DFT results

Formula  Symmetry  Case  Method  Remark  Result  measured
PbSrHf2O6 (lead strontium hafnium oxide)  P4/mmm, No. 123  under 3 GPa pressure  HSE06@PBE  -  theoretical smallest direct gap 4.664 eV  -
As1 N1 Y2  P3m1, No. 156  -  BLYP  -  volume 25.9 Å³/atom  -
As1 Ga1 In1 P1  Pmm2, No. 25  (001)-plane biaxial strain: +1.5%  MACE-MPA-0+D3(BJ) (machine-learned potential)  -  volume 24.6 Å³/atom  -
Co2InCrO5 (cobalt indium chromium oxide)  P63/mmc, No. 194  -  r²SCAN  -  magnetic moment 0.00 μB/atom  -
In2 Sb2 Se1 Te5  Cm, No. 8  -  PBE+D3(BJ)  -  mean distance from the In site to its 6 nearest neighbours 3.010 Å  -
intermetallic AgCuSn  I4mm, No. 107  -  PBEsol  -  volume 17.2 Å³/atom  -
Bi4Ti3O12  I4/mmm  started as Fmmm  PBE+U  -  energy relative to the I4/mmm structure 0.00 meV/atom  -
B1 H4 Na1 O4  P21/c, No. 14  under 2 GPa pressure  PBE0@PBE  -  theoretical band gap 8.00 eV  -
MgGeO2  C2/m  -  HSE06@PBE  -  theoretical band gap 3.44 eV  -
ZrTiNb2N4  R3m  -  r²SCAN  -  density of states within about 0.2 eV of the Fermi level 0.389 states/eV per atom  -
wurtzite CuCl  P63mc, No. 186  -1.6% uniaxial strain parallel to [1-100]  LDA  -  theoretical smallest direct gap 0.417 eV  unstrained CuCl (F-43m): band gap 3.4 eV (4 K)
Ti2VO5 (titanium vanadium oxide)  Cmcm, No. 63  -  PBE+U  -  largest spin moment on one atom 2.320 μB  -
Ag2S (silver sulfide)  Pn-3m, No. 224  -  PW91  doubtful: it includes the strain energy of another functional's geometry  formation energy -0.07 eV/atom  Ag2S (α orthorhombic, P21/c): formation enthalpy -32.59 kJ/mol (298.15 K)
α-Hf  -  under 1.5 GPa pressure  PBEsol  -  volume 21.3 Å³/atom  Hf (P63/mmc) at ambient pressure: volume 22.38 Å³/atom (diffraction)
Co3Cu3Sn2  Pmm2  -1.2% uniaxial strain along [100]  PBEsol  -  magnetic moment 0.29 μB/atom  -
SrHfBr2 (strontium hafnium bromide)  P-3m1, No. 164  -  PBE  -  density of states within about 0.2 eV of the Fermi level 0.463 states/eV per atom; mean Fermi velocity 3.132 10⁵ m/s  -
Ag2 S3 Sb2 Te3  Cm, No. 8  -  MACE-MPA-0 (machine-learned potential)  doubtful: it relaxed to a cell whose proportions differ from the given one's by over 8%  volume 31.2 Å³/atom  -
Bi2 Ca1 Cu2 O8 Sr2  I4/mmm, No. 139  -  PBE+D3(BJ)  doubtful  density of states within about 0.4 eV of the Fermi level 0.163 states/eV per atom  -
As1 B5 P3 Sb1  R3m, No. 160  -  GFN1-xTB (tight binding)  -  lowest optical phonon at the zone centre (negative if imaginary) 81.32 cm⁻¹  -
ZrI4 (zirconium iodide)  P-43m, No. 215  -  LDA  -  theoretical band gap 2.26 eV  -
MgGaAlSe4  I-4  at 4 GPa  PBEsol  -  volume 22.8 Å³/atom  -
GeSi5N8  Pm  -1.6% biaxial strain in the (001) plane  PBE  -  lattice constant a 7.598 Å; lattice constant b 2.909 Å; lattice constant c 7.779 Å; density 3.596 g/cm³; mean distance to the nearest neighbour 1.740 Å; shortest distance from N to its first shell of neighbours 1.724 Å  -
CaCu5-type LaCo5  P6/mmm  at 3 GPa  PBEsol  -  change in volume -1.929 %  -
ZrGe3O8  Pm  -  PBEsol  -  density 4.494 g/cm³; mean distance to the nearest neighbour 1.813 Å; lattice constant a 5.066 Å; lattice constant b 3.779 Å; lattice constant c 8.438 Å; β of the conventional cell 90.91 °  -